Computed values

Crystal; Space group; System; Functional; Remark; Result; observed
tetragonal Ti4Ir; I4/m; -; GGA-PBEsol; -; compression modulus 152 GPa; -
cubic AgTlInAlF6; F-43m; -; HISS; -; calculated E_gap 4.42 eV; -
tetragonal MoNi3Al2; P4/mmm; -; PET-OMat-S (machine-learned potential); -; "C44 136.7 GPa; Poisson's ratio (Voigt–Reuss–Hill average) 0.344; aggregate compressional wave velocity VP 5.993 km/s; vt (polycrystal) 2.920 km/s; Debye temperature derived from elastic moduli 422.3 K"; -
AlAsO4; F-43m; -; GGA-PBEsol; -; compression modulus 107 GPa; AlAsO4 (low-quartz type, P3121): bulk modulus 36 GPa (single crystal, single-crystal X-ray diffraction in diamond-anvil cell)
tetragonal RbNa2CuO2; I4/mmm; -; AM05; doubtful; hole effective mass (harmonic mean over directions) 2.622 m_e; -
rhombohedral InGaAl2O6; R-3; -1% uniaxial strain along [0001]; PET-OMAD-S (machine-learned potential); -; "directionally averaged lattice thermal conductivity κL at room temperature 8.703 W/mK; κ_lat ⊥ c at room temperature 9.431 W/mK; κph ∥ c at room temperature 7.247 W/mK; average lattice thermal conductivity of the isotopically pure crystal at room temperature 8.725 W/mK"; -
tetragonal zirconium monosulfide; P4/nmm; -; DFT-LDA; -; atomic volume 17.0 Å^3/atom; volume 19.88 Å³/atom (diffraction)
trigonal TiGe2O6; P-31m; on the lattice of TiSn2O6; r²SCAN; -; "lowest optical phonon frequency at Γ (imaginary shown as negative) -287.2 cm^-1; mean high-frequency relative permittivity 6.295; long-wavelength index of refraction (isotropic average) 2.509; birefringence Δn (ne − no) 0.035"; -
trigonal Pb2Sn2ZnTe5; P3m1; -; GGA-PBEsol; -; lowest optical phonon frequency at Γ (imaginary shown as negative) 24.16 cm^-1; -
Pt2Cu3Ag3; Fmmm; -; BLYP; doubtful: the cell and its end members may not have kept one structure; enthalpy of mixing ΔH_mix from the Pm-3m end members PtCu3 and PtAg3 75.75 meV atom⁻¹; -
tetragonal AgCu8; I4/mmm; +2.4% biaxial strain in the (001) plane; GGA-PBEsol; -; atomic volume 12.0 Å^3/atom; -
KMg4SbBi2; P4/mmm; -; HSE; -; atomic volume 31.5 Å^3/atom; -